Simulation summary

crystal  space group  case  theory  remark  result  experiment
Zn3In3Al4SnSbN12  P1  N vacancy  the study of a defect (r²SCAN, against HSE06's band edges)  -  defect's formation energy in mid-gap, under the growth that favours it 1.24 eV  -
MgAl₂ZrN₄  R3̄m  point defect V_{N} (q = 0)  r2SCAN  -  change of the net moment by a vacancy 0.00 μB  -
AgHg  Pmma  -  r2SCAN  -  formation energy 0.05 eV per atom  -
CoZn₃(112) surface  I4/mmm  -  r²SCAN+rVV10  -  surface energy 1.76 J/m²  -
Tl₂Cd₅Te₈  I4̄m2  -  HSE06  -  calculated band gap 0.75 eV  -
NaY11C6  P3m1  -  r2SCAN  the magnetic order is undecided  net magnetic moment 0.11 μB per atom  -
KSnP  P6₃mc  -  HSE06  -  calculated least direct gap 1.53 eV  -
KLiS4  C2/c  -  r2SCAN  -  shear modulus 5 GPa; Young's modulus 13 GPa  -
Ba₄Ga₃TcO₁₂  Im3̄m  -  HSE06  -  calculated band gap 1.43 eV  -
Pb₄LaTe₅  I4/mmm  -  r2SCAN  -  volume 35.2 Å³ per atom  -
ScRh₂Ga  Fm3̄m  -  r2SCAN  -  shear modulus 90 GPa; Young's modulus 232 GPa  -
Ru2GeSi  P21  -  r2SCAN  -  volume 13.7 Å³ per atom  -
ThMo₄Ge₂  Pnnm  -  r2SCAN  -  net magnetic moment 0.00 μB per atom  -
RbCdBr₃  Pnma  -  r2SCAN  -  net magnetic moment 0.00 μB per atom  -
BaNd2CuO5  P4/mbm  -  r2SCAN  -  volume 14.6 Å³ per atom  volume = 14.49 Å³/atom (diffraction)
Nb₅Se₂S₂  P4₂/n  -  r2SCAN  -  shear modulus 54 GPa; Young's modulus 142 GPa  -
AlP  P63mc  -  HSE06  -  calculated band gap 2.59 eV  AlP (cubic, F-43m): band gap = 2.4 eV (298 K)
CuPdTe  P4/nmm  -  PBEsol  -  shear modulus 17 GPa; Young's modulus 49 GPa  -
GdCuGe₂₄Si₃₂P₅H  P1  -  HSEsol  the magnetic order is undecided  largest atomic moment 6.84 μB; magnetisation 0.06 T  -
Bi₁₅CuTi₁₅MoO₅₆  P1  -  r2SCAN  -  net magnetic moment 0.00 μB per atom  -
Cs2ZnTe2  P42/mcm  -  PBEsol  -  shear modulus 7 GPa; Young's modulus 17 GPa  -
NaLaSi4  P-3m1  face: (0 0 1)  r2SCAN  -  mean surface energy of the equilibrium shape 0.64 J/m²; share of the equilibrium shape on its main form of face 24 %; flatness of the equilibrium shape 1.43; elongation of the equilibrium shape 1; sphericity of the equilibrium shape 0.93; formation energy of a 5 nm particle -0.193 eV per atom  -
Bi₂In₄S₉  P2₁/m  -  the study of doping limits (r²SCAN+rVV10, against HSE06's band edges)  -  n-type doping limit below the conduction-band bottom 0.30 eV; p-type doping limit above the valence-band top 0.66 eV; higher doping limit 0.66 eV  -
MoO₃(010) surface  Cc  -  r2SCAN  -  surface energy 0.59 J/m²  -
RbZn3GaS5  C2/c  -  HSE06  -  calculated band gap 3.45 eV  -
In₂Ti₄O₉  P1̄  -  r²SCAN+rVV10  -  volume 13.6 Å³ per atom  -
Ti3Ga2Al  P4/mmm  (103) surface, slab: large  BEEF-vdW, on RPBE's structures  -  adsorption energy of H by BEEF-vdW -0.76 eV; adsorption energy of N by BEEF-vdW -1.94 eV; adsorption energy of H less that of N by BEEF-vdW 1.18 eV  -
TaSn₂  Fddd  -  PBEsol  -  shear modulus 56 GPa; Young's modulus 144 GPa  -
GaCl₃  P3̄1m  -  r²SCAN+rVV10  -  net magnetic moment 0.00 μB per atom  -
CuRhZrS₄  P4₁22  -  r2SCAN  -  shear modulus 30 GPa; Young's modulus 81 GPa  -
Ni₃Ga₂Ge  P6₃/mmc  -  r2SCAN  -  shear modulus 76 GPa; Young's modulus 196 GPa  -
BaNb₂WO₆  P6̄2m  -  r2SCAN  -  net magnetic moment 0.00 μB per atom  -